crystal	symmetry	case	experiment	functional	calculated energy band gap [eV]
In3AsSb2	Cm, no. 8	+1.6% uniaxial strain along [010], other dimensions held	-	HSE06	0.00
SrPdP	P63/mmc, no. 194	-	-	AM05	0.00
C2N2S	Cmce, no. 64	on the lattice of C2N2Se	-	DSH	7.80
SrAlBr6	Fm-3m, no. 225	-	-	HSE06	0.00
full-Heusler MnCo2Sn	-	+1.5% biaxial strain in the (111) plane	-	HSEsol	0.00
VSn2Pt2S10	P-3m1	-	-	PBEsol+SOC	0.00
Sn7S2Se2Te3	R-3m, no. 166	-	-	r2SCAN	0.00
ordered Sr0.5Ca0.5Ni4Sn2	I422, no. 97	+2.4% biaxial strain in the (110) plane, other dimensions held	-	r2SCAN	0.00
TaNbIr6	P-6m2	-	-	LDA	0.00
Kr	P63/mmc, no. 194	at 1 GPa	Kr (solid, Fm-3m) at ambient pressure: band gap = 11.7 eV	MS2	8.17
C16H22Br6F2N2Sn	P-1	-	optical gap = 2.58 eV	HSE06+D3	3.35
KCaSbBr2Cl4	C2	-	-	LDA	3.24
Sc2AsBi	P4/mmm	-	-	MS1	0.00
Sc2SbS	Pmmn, no. 59	-	-	HSE06	0.00
Ge2Bi2Se5	-	two-dimensional (2D) nanosheet, -0.5% biaxial strain in its plane	-	PBEsol	0.60
Ni2Pd2Si	Cmmm	-	-	LAK	0.00
InS	P63/mmc, no. 194	-	InS (orthorhombic, Pnnm): band gap = 2.11 eV (single crystal, 10 K, optical absorption)	HSE06+D3(BJ)	1.64
TiAg	P4/mmm	-	-	HSE06	0.00
Co2AgCuAl6	P3m1, no. 156	at 6 GPa	-	r2SCAN-L	0.00
scheelite-type HfGeO4	-	-	-	r2SCAN0	7.37
ordered Zr0.75Ti0.25Sb0.5As0.5	P3m1, no. 156	P3m1 order with 20% unlike pairs	-	MS0	0.00
Cs2NiTeO6	P-3m1	-	-	evGW@r2SCAN	4.96
ordered Si0.5Ge0.5S2	C2, no. 5	-	-	CAM-B3LYP	6.82
K2CaI4	I4/mmm	-	-	DD-PBE0	5.54